Compound  Symmetry  Case  Theory  Remark  Result  observed
CoPtNi$_6$  P$\bar{6}$m2  -  PBEsol  -  min. optical phonon freq. at Γ (imag. as negative) 114.9 cm-1  -
Ni$_3$PdPt$_4$Pb$_4$  I4mm  -  TM  -  N(E) within ~0.4 eV of E$_F$ 0.782 states/eV per atom  -
In$_8$O$_8$Te$_3$S  P4/mmm  using the Bi$_8$O$_8$Te$_3$S cell parameters  r2SCAN  -  calculated VBM–CBM gap 0.00 eV  -
Ga$_3$B$_2$P$_2$Sb$_3$  I$\bar{4}$m2  -  PBEsol  -  formation energy per atom 0.15 eV/atom  -
Ti$_3$Co$_5$Al$_4$  Pmm2  biaxial ε$_∥$ = +3%, (010) plane  PBEsol  -  volume 13.1 Å3/atom  -
bismuth-IV  Cmce  +3% uniaxial strain parallel to [001]  PBEsol  -  volume 31.1 Å3/atom  unstrained Bi (R-3m): volume = 35.38 Å³/atom (diffraction)
Rb3CrTe4  I-43m  -  r2SCAN  -  a-axis lattice constant 8.748 angstrom; ρ$_{calc}$ 4.062 g/cc; average distance from each atom to its closest neighbor 2.919 angstrom; shortest Cr–neighbor distance in the first coordination shell 2.527 angstrom; longest Cr bond length in the first coordination shell 2.527 angstrom  -
ordered PbSe$_{0.5}$Te$_{0.5}$  P3m1  -  MACE-MPA-0 (machine-learned potential)  -  volume 41.4 Å3/atom  -
NaMg$_2$AlSeS$_3$  Cm  biaxial ε$_∥$ = -2%, (010) plane  CAM-B3LYP  -  calculated VBM–CBM gap 7.03 eV  -
ordered Ga$_{0.8}$Al$_{0.2}$As$_{0.4}$Sb$_{0.6}$  Imm2  biaxial ε$_∥$ = -1%, (100) plane  PET-OMAD-S (machine-learned potential)  -  volume 25.8 Å3/atom  -
Zr$_4$SiCdC$_2$  P$\bar{6}$m2  -  r2SCAN  -  N(E) within ~0.2 eV of E$_F$ 0.446 states/eV per atom  -
TaMo$_3$S$_7$Te  P3m1  -  HSE06+D3(BJ)  doubtful: it includes the strain energy of another functional's geometry  formation energy per atom -0.97 eV/atom  -
Y$_2$CoTiO$_6$  R$\bar{3}$  -  vdW-DF-cx  -  magnetic moment per atom 0.10 μB per atom  -
V$_2$CrS$_4$Se$_2$  P3m1  biaxial ε$_∥$ = +1.5%, (0001) plane  rev-vdW-DF2  -  magnetic moment per atom 0.16 μB per atom  -
MgAl$_2$GeO$_6$  R$\bar{3}$  -  PBEsol  -  index of refraction at 193 nm 1.984; extinction coefficient at 193 nm 0.408; long-wavelength index of refraction (isotropic average) 1.783; birefringence Δn (n$_e$ − n$_o$) -0.154  -
FeOCl (iron oxychloride)  P2/c  -  rVV10+SOC  -  magnetic moment per atom 0.00 μB per atom  -